crystal  symmetry  system  measured  functional  remark  result
CuS8Zr4  F-43m, cubic  -  -  r2SCAN  -  G-modulus 32 GPa; E 83 GPa
(001) InNi6Te2 surface  I-4m2, tetragonal  sites: 2  -  RPA, on RPBE's structures  -  ΔE_ads of CO at the RPA level -0.03 eV
double perovskite Ca2CoO6Te  -  -  -  r2SCAN+U  -  magnetic moment per atom 0.00 μ_B/atom
Cd3Mg2Se5  I-4m2, tetragonal  Si_Se  -  the study of a defect (r2SCAN+rVV10, against HSE06's band edges, with one trapped carrier's self-interaction removed)  -  formation energy of the defect with the Fermi level at mid-gap, under growth conditions that favour it 2.71 eV
LaLiSb2  P4/nmm, tetragonal  -  -  r2SCAN  -  heat of formation -1.06 eV per atom
CaHf3N4  R-3m  face: (0 0 1)  -  r2SCAN  -  average surface energy of the equilibrium crystal shape 1.45 J/m2; fractional area of the dominant set of symmetry-equivalent faces on the Wulff polyhedron 91 %; degree of flatness of the equilibrium particle shape 1.09; crystal elongation from the Wulff construction 1; sphericity of the Wulff shape 0.83; formation energy ΔEf for a 5 nm crystallite -1.704 eV per atom
Ni3Ta4  P6/mmm, hexagonal  -  -  r2SCAN+rVV10, with faces that a learned potential relaxed and DFT didn't  -  E_f (5 nm NP, from slabs relaxed by MLIP, not DFT) 0.104 eV per atom
Hg3Mg8PdS12  P1, triclinic  -  -  HSE06  -  calculated lowest direct bandgap 1.61 eV
Ca2SiS4  Pnma  (011) surface  -  r2SCAN  -  surface formation energy 0.65 J/m2
Mn5PdS8  F-43m  (100) surface  -  r2SCAN  -  molecular CH4 adsorption energy (DFT, r2SCAN) -0.07 eV
Cu5La5Ni2  Cmcm, orthorhombic  -  -  r2SCAN  -  mass density 7.01 g cm⁻³; decomposition energy (negative if stable) 19 meV per atom; cohesive energy 4.23 eV per atom; Fermi-level density of states 0.78 per eV per atom
N5Sc4Ti  I4/mmm, tetragonal  -  -  r2SCAN  -  atomic volume 10.9 Å3/atom
GeSe  Cmcm, orthorhombic  -  GeSe (Pnma): band gap = 1.0 eV (single crystal, optical absorption); GeSe (orthorhombic layered, Pnma): smallest direct gap = 1.21 eV (300 K, photoreflectance)  HSE06  -  calculated lowest direct bandgap 1.13 eV; calculated band gap including spin-orbit coupling 0.75 eV
CaFe4Mn4O24Sr7  R3m, rhombohedral  -  -  r2SCAN+U  -  atomic volume 11.2 Å3/atom
(10-10) Ba8O48Pt8Te7W surface  P312, trigonal  -  -  r2SCAN  may be polar  surface formation energy 1.25 J/m2
In5Sb3SnTe  P1, triclinic  -  -  the study of doping limits (r2SCAN+rVV10, against HSE06's band edges)  -  n-type dopability limit below the conduction-band minimum (CBM) -0.201 eV; p-type pinning level E_pin − E_VBM 0.21 eV